DFT results

Hf2PtS4Te2 (space group P3m1, No. 156), with the lattice vectors of Hf2ZrS4Te2
functional: r²SCAN+D3(BJ)
calculated energy band gap: 0.00 eV

CoCu6 (space group Fmmm, No. 69)
functional: DFT (PBEsol)
cell volume per atom: 11.3 Å³/atom

Mn3Fe3Co2Ni2 (space group P4mm, No. 99)
functional: DFT (PBEsol)
remark: doubtful
density of states within about 0.2 eV of the Fermi energy: 1.330 states/eV per atom
spin polarization near the Fermi level: 22.11 %
largest on-site spin moment: 2.264 Bohr magnetons

C14H12O8S4 (space group P-1, No. 2)
functional: r²SCAN+D4
cell volume per atom: 11.1 Å³/atom
observed: volume 11.43 Å³/atom (100 K, diffraction)

Sc2O2Se (space group P-3m1, No. 164)
functional: DFT (PBEsol)
CBM effective mass: 0.74 m_0

CuAl2O4 (space group Fd-3m), -0.5% uniaxial strain along [111]
functional: MACE-MPA-0 (machine-learned potential)
E(ε) − E(0): 0.184 meV/atom
uniaxial stress (+ tensile, − compressive): -1.204 GPa

tungsten(IV) sulfide (WS2) (space group P-6m2, No. 187), under biaxial strain of +1.5% in the (0001) plane, other dimensions fixed
functional: GFN1-xTB (tight binding)
remark: doubtful: it relaxed to a cell whose proportions differ from the given one's by over 8%
CBM effective mass: 0.56 m_0

ScTa3B4 (space group Pmm2, No. 25)
functional: DFT (r2SCAN)
density of states within about 0.2 eV of the Fermi energy: 0.339 states/eV per atom

Na2MgHgF6 (space group R3), R3 order with 100% unlike pairs
functional: hybrid DFT (HSE06)
calculated energy band gap: 4.99 eV

Ni3AuSn2Sb (space group Cm)
functional: hybrid DFT (HSE06)
density of states within about 0.2 eV of the Fermi energy: 0.339 states/eV per atom

C4H10F4GeS2 (space group P21/c)
functional: r²SCAN+D3(BJ)
distance from C to its farthest first-shell neighbor: 1.090 Å

TiV2SnS8 (space group P2/m, No. 10)
functional: rVV10
a-axis length: 6.131 Å
cell parameter along the b axis: 3.442 Å
cell length c: 11.31 Å
calculated density: 3.653 g/cm³
mean nearest-neighbour distance: 2.428 Å
lattice angle β of the conventional cell: 90.05 °

CsHgCl3 (space group Pm-3m), on the lattice of CsPbCl3
functional: MACE-MPA-0 (machine-learned potential)
compression modulus: 10 GPa

MoPt5 (space group P-62m, No. 189)
functional: TM
density of states within about 0.2 eV of the Fermi energy: 1.193 states/eV per atom

Ca6Pt2Au (space group P-31m, No. 162)
functional: PET-OMat-S (machine-learned potential)
GH: 11.20 GPa
modulus of elasticity (Hill average): 29.29 GPa
elastic constant C11: 40.86 GPa
elastic constant C12: 20.87 GPa
elastic constant C13: 19.29 GPa
elastic constant C33: 31.14 GPa

In2GaAs3 (space group C2/m), on the lattice of In2GaSb3
functional: hybrid DFT (HSE06)
density of states within about 0.4 eV of the Fermi energy: 0.325 states/eV per atom